First-principles data

When Sc4V2O9 (P-3c1) is calculated with r2SCAN+U, the largest atomic magnetic moment is 1.52 μB, the magnetisation μ0M is 0.00 T and the FM stabilisation energy against the most favourable competing order is -7 meV per magnetic atom. We ran r2SCAN on Eu3HgO (Pm-3m) and found that its largest atomic magnetic moment is 6.74 μB, its magnetisation μ0M is 2.09 T, its unsigned degree of spin polarisation at EF is 55 % and its FM stabilisation energy against the most favourable competing order is 26 meV per magnetic atom. Experimentally, GdTaO4 (C2/c) has a saturation moment per atom of 1.147 μB (powder, saturating magnetisation at 2 K and 9 T). We ran r2SCAN on M-type GdTaO4 and found that its largest atomic magnetic moment is 6.87 μB, its magnetisation μ0M is 0.00 T and its FM stabilisation energy against the most favourable competing order is -1 meV per magnetic atom. When V7(PO4)6 (P-1) is calculated with r2SCAN+U, the largest atomic magnetic moment is 2.23 μB, the magnetisation μ0M is 0.00 T and the FM stabilisation energy against the most favourable competing order is -8 meV per magnetic atom.